When cesium silver antimony bromide (P4/mmm) is calculated with DFT-PBEsol, the density ρ is 4.689 g/cm^3, the average nearest-neighbor distance is 2.942 angstrom, the lattice parameter along the a axis is 5.524 angstrom, the c-axis lattice parameter is 11.31 angstrom and the Sb-site bond length averaged over the 6 nearest neighbours is 2.761 angstrom.

We ran DFT-PBE on Cs2Mg2SbBi (P4mm) and found that its density ρ is 4.614 g/cm^3, its average nearest-neighbor distance is 3.286 angstrom, its lattice parameter along the a axis is 5.026 angstrom, its c-axis lattice parameter is 9.193 angstrom and its Cs-site bond length averaged over the 9 nearest neighbours is 4.010 angstrom.

We ran DFT (r2SCAN) on ordered Sn0.1Si0.9 (R3m) and found that its density ρ is 2.882 g/cm^3, its average nearest-neighbor distance is 2.370 angstrom, its lattice parameter along the a axis is 3.921 angstrom, its c-axis lattice parameter is 48.22 angstrom and its Sn-site bond length averaged over the 4 nearest neighbours is 2.519 angstrom.

When KBr (NaCl type, Fm-3m) is measured, the density is 2.75 g/cm³ (293 K, X-ray). When CsCl-type potassium bromide is calculated with DFT (r2SCAN), the density ρ is 3.146 g/cm^3, the average nearest-neighbor distance is 3.442 angstrom, the lattice parameter along the a axis is 3.975 angstrom and the K-site bond length averaged over the 8 nearest neighbours is 3.442 angstrom.

In the lab, TaIr3 (Pm-3m) shows a density of 20.6 g/cm³ (approximate) and a = 3.889 Å (diffraction). When L12 TaIr3 is calculated with DFT-PBE, the density ρ is 20.82 g/cm^3, the average nearest-neighbor distance is 2.775 angstrom, the lattice parameter along the a axis is 3.924 angstrom and the Ta-site bond length averaged over the 12 nearest neighbours is 2.775 angstrom.

We ran DFT (r2SCAN) on ZnAl (Fd-3m) and found that its density ρ is 4.853 g/cm^3, its average nearest-neighbor distance is 2.738 angstrom, its lattice parameter along the a axis is 6.323 angstrom and its Zn-site bond length averaged over the 8 nearest neighbours is 2.738 angstrom.

We ran DFT-PBEsol on Hf2N2O (Cmc2_1) and found that its density ρ is 6.704 g/cm^3, its average nearest-neighbor distance is 1.973 angstrom, its lattice parameter along the a axis is 10.88 angstrom, its unit cell dimension b is 6.300 angstrom, its c-axis lattice parameter is 5.798 angstrom and its Hf-site bond length averaged over the 4 nearest neighbours is 2.012 angstrom.

When TaV3O8 (Cmmm) is calculated with DFT-PBEsol, the density ρ is 6.268 g/cm^3, the average nearest-neighbor distance is 1.933 angstrom, the lattice parameter along the a axis is 6.483 angstrom, the unit cell dimension b is 6.517 angstrom, the c-axis lattice parameter is 5.791 angstrom and the Ta-site bond length averaged over the 6 nearest neighbours is 1.986 angstrom.

We ran DFT-PBEsol on Ga3PAs2 (Cc) and found that its density ρ is 4.960 g/cm^3, its average nearest-neighbor distance is 2.388 angstrom, its lattice parameter along the a axis is 6.838 angstrom, its unit cell dimension b is 11.85 angstrom, its c-axis lattice parameter is 6.837 angstrom and its β (conventional cell) is 109.4 degrees.

In experiments on LaNiO3 (rhombohedral, R-3c), the density is 7.219 g/cm³. When LaNiO3 (Pm-3m) is calculated with DFT (r2SCAN), the density ρ is 7.399 g/cm^3, the average nearest-neighbor distance is 2.061 angstrom, the lattice parameter along the a axis is 3.806 angstrom and the Ni-site bond length averaged over the 6 nearest neighbours is 1.903 angstrom.

We ran DFT-PBE on InAlSe3 (R3c) and found that its density ρ is 5.324 g/cm^3, its average nearest-neighbor distance is 2.591 angstrom, its lattice parameter along the a axis is 6.737 angstrom, its c-axis lattice parameter is 18.03 angstrom and its Se-site bond length averaged over the 4 nearest neighbours is 2.696 angstrom.

We ran DFT-PBE on Ti3GeO8 (P4/mmm) and found that its density ρ is 5.054 g/cm^3, its average nearest-neighbor distance is 2.090 angstrom, its lattice parameter along the a axis is 3.421 angstrom, its c-axis lattice parameter is 9.664 angstrom and its Ti-site bond length averaged over the 8 nearest neighbours is 2.095 angstrom.

We ran DFT-PBEsol on CoPt3Ge2Si2 (Pm) and found that its density ρ is 11.99 g/cm^3, its average nearest-neighbor distance is 2.397 angstrom, its lattice parameter along the a axis is 5.512 angstrom, its unit cell dimension b is 3.552 angstrom, its c-axis lattice parameter is 5.979 angstrom and its β (conventional cell) is 90.63 degrees.

In the lab, YPdBi (F-43m) shows a = 6.639 Å (300 K, powder X-ray diffraction). When half-Heusler YPdBi (F-43m) is calculated with DFT-PBEsol, the density ρ is 9.230 g/cm^3, the average nearest-neighbor distance is 2.869 angstrom, the lattice parameter along the a axis is 6.626 angstrom and the Pd-site bond length averaged over the 8 nearest neighbours is 2.869 angstrom.

When Cs2NaI3 (P-3m1) is calculated with DFT-PBEsol, the density ρ is 3.931 g/cm^3, the average nearest-neighbor distance is 3.553 angstrom, the lattice parameter along the a axis is 5.043 angstrom, the c-axis lattice parameter is 12.84 angstrom and the mean first-shell distance at the I site is 3.553 angstrom.

As measured, Cu (Fm-3m) has a density of 8.96 g/cm³ (cubic, 298 K). We ran DFT-PBE on Cu (Fm-3m) (remark: doubtful) and found that its density ρ is 8.869 g/cm^3, its average nearest-neighbor distance is 2.562 angstrom and its Cu-site bond length averaged over the 12 nearest neighbours is 2.562 angstrom.